PET-OMAD-S (machine-learned potential) gives zincblende zinc monosulfide (-0.8% uniaxial strain along [001]) an energy relative to the unstrained cell of 0.186 meV/atom and a uniaxial stress, positive in tension of -0.410 GPa.
GGA-PBE gives ZnMn2Se4 (Fd-3m) a lattice constant a of 10.69 Å, a density of 5.345 g/cm³ and a mean distance to the nearest neighbour of 2.509 Å. As measured, it has a = 10.9 Å (spinel).
GGA-PBEsol predicts that B2 YRh (at 4 GPa) has a volume of 18.8 Å³/atom. Experimentally, YRh (Pm-3m) at ambient pressure has a volume of 19.77 Å³/atom (diffraction).
LAK predicts that K2TaNbO6 (R3m) (-3% biaxial strain in the (11-20) plane) has a calculated band gap of 2.72 eV. Measurements on unstrained KTa0.5Nb0.5O3 (alloy) find a band gap of 3.6 eV.
GGA-PBEsol predicts that rhombohedral ordered Al0.8Ga0.2N (R3m) (-1.6% biaxial strain in the (0001) plane) has a volume of 10.4 Å³/atom.
PET-OMat-S (machine-learned potential) predicts that NbNO (I41md) (+2% uniaxial strain along [110]) has an energy relative to the unstrained cell of 2.586 meV/atom and a uniaxial stress, positive in tension of 3.086 GPa.
WC predicts that monoclinic PtCo3Ge2Si2 (Pm) has a density of states within about 0.2 eV of the Fermi level of 0.407 states/eV per atom.
GGA-PBEsol gives wurtzite magnesium telluride (-4.5% biaxial strain in the (0001) plane) an energy relative to the unstrained cell of 26.41 meV/atom and a mean in-plane stress, positive in tension of -2.901 GPa.
GGA-PBEsol predicts that monoclinic ordered TiGe0.25Si1.75 (C2) has a volume of 14.0 Å³/atom.
GGA-PBE gives rhombohedral Sr2Cl2BrI (R3m) an electron effective mass of 0.36 m_e.
GGA-PBE predicts that orthorhombic Y2Fe5Ni5 (Amm2) (+3% biaxial strain in the (001) plane) has a lattice constant a of 8.271 Å, a lattice constant b of 4.999 Å, a lattice constant c of 8.501 Å, a density of 7.091 g/cm³, a mean distance to the nearest neighbour of 2.528 Å and a shortest distance from Y to its first shell of neighbours of 2.771 Å.
rigid-ion Morse (force field) gives Ba3ZrTi2O9 (Pmm2) (+2% uniaxial strain along [001]) (remark: doubtful) a volume of 13.7 Å³/atom.
AM05 gives tetragonal Bi2TiAlO6 (P4/mmm) a calculated band gap of 0.00 eV.
MACE-MPA-0 (machine-learned potential) gives orthorhombic AlTaO4 (aluminum orthotantalate) (Cmc21) (+2.25% biaxial strain in the (001) plane, other dimensions held) an energy relative to the unstrained cell of 13.66 meV/atom and a mean in-plane stress, positive in tension of 7.567 GPa.
GGA-PBEsol gives trigonal ordered W0.5Mo0.5N (P-3m1) a lattice constant a of 2.829 Å, a lattice constant c of 5.689 Å, a density of 12.96 g/cm³, a mean distance to the nearest neighbour of 2.164 Å, a shortest distance from W to its first shell of neighbours of 2.163 Å and a longest distance from W to its first shell of neighbours of 2.163 Å.
GGA-PBEsol gives monoclinic CrMoN2 (Cm) (-1.2% biaxial strain in the (100) plane) (remark: doubtful: the cells may differ in a second way, such as a distortion that only some of them made, so their differences needn't come from the stated change) a density of states within about 0.4 eV of the Fermi level of 0.510 states/eV per atom and an energy relative to the unstrained cell of 4.240 meV/atom.
HSE predicts that h-boron nitride has a calculated smallest direct gap of 4.884 eV. Experiment gives BN (hexagonal (layered), P63/mmc) a smallest direct gap of 6.42 eV (film, 300 K, photocurrent excitation spectroscopy).
GGA-PBEsol gives tetragonal ordered CdS0.5Se0.5 (P4/mmm) (+1.6% uniaxial strain along [001]) a lowest optical phonon at the zone centre (negative if imaginary) of 37.45 cm⁻¹.
GGA-PBEsol gives orthorhombic TiPtAl2 (Pmn21) a density of states within about 0.2 eV of the Fermi level of 0.672 states/eV per atom.
MACE-MPA-0 (machine-learned potential) predicts that AgCu7O4 (R-3m) (remark: doubtful: it relaxed to a cell whose proportions differ from the given one's by over 8%) has a formation energy of -0.45 eV/atom.
LDA predicts that ε-titanium(II) hydride has a density of states within about 0.2 eV of the Fermi level of 0.384 states/eV per atom and a mean Fermi velocity of 2.443 10⁵ m/s.
GGA-PBEsol predicts that ZrNb2MoN4 (P2/m) has a volume of 10.7 Å³/atom.
PBE+D3(BJ) gives AlBN2 (Amm2) a volume of 10.4 Å³/atom.
HSE06@PBE gives rhombohedral Al2CS (R3m) (-1% biaxial strain in the (0001) plane) a calculated smallest direct gap of 2.737 eV.